Computed values

DFT (r2SCAN) predicts that trigonal La3YLu2O9 (No. 156) (-3% biaxial strain in the (10-10) plane, other dimensions held) (remark: doubtful) has a mh* (harmonic average over directions) of 3.592 m0.
hybrid DFT (HSE06) predicts that 2H-ZnS has a volume of 20 Å^3/atom. Experiment gives it a volume of 19.81 Å³/atom (diffraction).